Crystal & Space group & Case & observed & Functional & Mean atomic volume [Å3/atom] \\
\hline
Nb2AlC MAX phase & P63/mmc & - & - & GGA-PBEsol & 14.3 \\
NaNSiO & R3m, No. 160 & - & - & LDA & 14.8 \\
γ-TiAl & P4/mmm & at 8 GPa & - & vdW-DF-cx & 15.0 \\
WMoIrAg & Pmm2 & - & - & GGA-PBEsol & 15.1 \\
beryllium & P6_3/mmc, No. 194 & - & volume = 8.11 Å³/atom (diffraction) & r²SCAN & 7.9 \\
KAsS2 & R-3m, No. 166 & - & - & GGA-PBEsol & 22.4 \\
beta-cristobalite SiO2 & I-42d & +3% biaxial strain in the (001) plane & unstrained SiO2 (P3221): volume = 12.57 Å³/atom (diffraction) & r²SCAN & 15.8 \\
fcc calcium & - & at 0.5 GPa & Ca (Fm-3m) at ambient pressure: volume = 43.63 Å³/atom (299 K, diffraction) & MEAM (force field) & 42.3 \\
NaCl-type lanthanum phosphide & - & - & volume = 27.18 Å³/atom (diffraction) & BLYP & 29.4 \\
alpha-nickel monosulfide & - & - & volume = 13.71 Å³/atom (300 K, diffraction) & GGA-PBE & 13.4 \\
GeSi3 & P3m1, No. 156 & -1.6% biaxial strain in the (0001) plane & - & PET-OMat-S (machine-learned potential) & 20.6 \\
GeSiC2 & P-6m2, No. 187 & -3% uniaxial strain along [1-100] & - & PBE+D3(BJ) & 14.1 \\
Mg4Ag4Bi3Sb & P-43m, No. 215 & - & - & PET-OMAD-S (machine-learned potential) & 23.9 \\
CuAu-ordered GaInSb2 & P-4m2 & - & - & GGA-PBEsol & 31.6 \\
MgZn2Se3 & I-4m2, No. 119 & - & - & GGA-PBEsol & 23.6 \\
rock-salt rubidium fluoride & - & at 3 GPa & RbF (Fm-3m) at ambient pressure: volume = 22.43 Å³/atom (diffraction) & GGA-PBEsol & 20.3 \\